Computed values

- WS2, sheet, +0.5% uniaxial strain in its plane, at right angles to a shortest lattice vector: Stillinger-Weber (force field) (remark: without LO-TO splitting) ω_max(Γ) 486 1/cm
- CsCl-type AuZn: rVV10 (remark: without LO-TO splitting) ω_max(Γ) 127 1/cm
- Zn2Ta2O7 [C2/m]: PBE (remark: without LO-TO splitting) ω_max(Γ) 909 1/cm
- PdAg3 [#65]: PET-OMat-S (machine-learned potential) (remark: without LO-TO splitting) ω_max(Γ) 178 1/cm
- A7 Sb, [0001], [1-100] shear strain component = +2.25%: PET-OMat-S (machine-learned potential) (remark: without LO-TO splitting) ω_max(Γ) 149 1/cm [expt.: unstrained Sb (A7 (Sb-I), R-3m): highest zone-centre phonon = 149.8 cm⁻¹ (300 K, Raman spectroscopy)]
- ordered Mg0.5Hg0.5I2 [#115], biaxially strained by -1.5% in the (001) plane: optB88-vdW (remark: without LO-TO splitting) ω_max(Γ) 321 1/cm
- ordered InP0.6As0.4 [#119]: PBEsol (remark: without LO-TO splitting) ω_max(Γ) 318 1/cm
- hexagonal-diamond Ge, biaxially strained by -2.4% in the (10-10) plane: LDA (remark: doubtful: the k-mesh, or the interpolation on it, may be too coarse; without LO-TO splitting) ω_max(Γ) 305 1/cm [expt.: unstrained Ge (4-layer polytype, P63/mmc): highest zone-centre phonon = 299 cm⁻¹ (powder, Raman)]
- LuTaO4 [#115]: PBE (remark: without LO-TO splitting) ω_max(Γ) 638 1/cm
- zinc-blende ZnS [F-43m]: r2SCAN (remark: without LO-TO splitting) ω_max(Γ) 273 1/cm [expt.: highest zone-centre phonon = 277.5 cm⁻¹ (16 K, Raman scattering)]
- elpasolite Na2LiAlH6, uniaxial strain ∥ [110]: +2%, transverse dimensions constant: PBEsol (remark: without LO-TO splitting) ω_max(Γ) 1626 1/cm
- ordered Nb0.5Ta0.5Ga3 [#12]: PET-MAD-S 1.6 (machine-learned potential) (remark: without LO-TO splitting) ω_max(Γ) 244 1/cm
- Co2Ni [I4/mcm]: EAM (force field) (remark: without LO-TO splitting) ω_max(Γ) 417 1/cm
- PbTiO3 [Pm-3m], at 20 GPa: CHGNet 0.3.0 (machine-learned potential) (remark: without LO-TO splitting) ω_max(Γ) 572 1/cm [expt.: PbTiO3 (tetragonal, P4mm) at ambient pressure: highest zone-centre phonon = 794 cm⁻¹ (single crystal, A1(LO3) mode, Raman)]
- PbGe2SiO8 [#47]: PBE (remark: without LO-TO splitting) ω_max(Γ) 829 1/cm
- CuZn2ScSe4 [#121]: PBE (remark: without LO-TO splitting) ω_max(Γ) 271 1/cm
- In2GaAsSb2 [#156], uniaxial strain ∥ [1-100]: +2%, transverse dimensions constant: PBE (remark: without LO-TO splitting) ω_max(Γ) 197 1/cm
- ordered In0.25Ga0.75Se [#156]: SevenNet-l3i5+D3(BJ) (machine-learned potential) (remark: without LO-TO splitting) ω_max(Γ) 279 1/cm
- rutile-type IrO2: PET-OMat-S (machine-learned potential) (remark: without LO-TO splitting) ω_max(Γ) 722 1/cm [expt.: highest zone-centre phonon = 752 cm⁻¹ (rutile, Raman scattering)]
- BaPbZr2O6 [#25]: MACE-MPA-0 (machine-learned potential) (remark: without LO-TO splitting) ω_max(Γ) 690 1/cm
- ordered Zr0.5Ti0.5SeTe, 2D sheet: PBE (remark: without LO-TO splitting) ω_max(Γ) 270 1/cm
- NbTa2 [#164]: PBEsol (remark: without LO-TO splitting) ω_max(Γ) 171 1/cm
- Sr2Hf2SiCl5 [#71]: MACE-MPA-0 (machine-learned potential) (remark: without LO-TO splitting) ω_max(Γ) 380 1/cm
- NbCr4C5 [#166]: PET-OMat-S (machine-learned potential) (remark: without LO-TO splitting) ω_max(Γ) 646 1/cm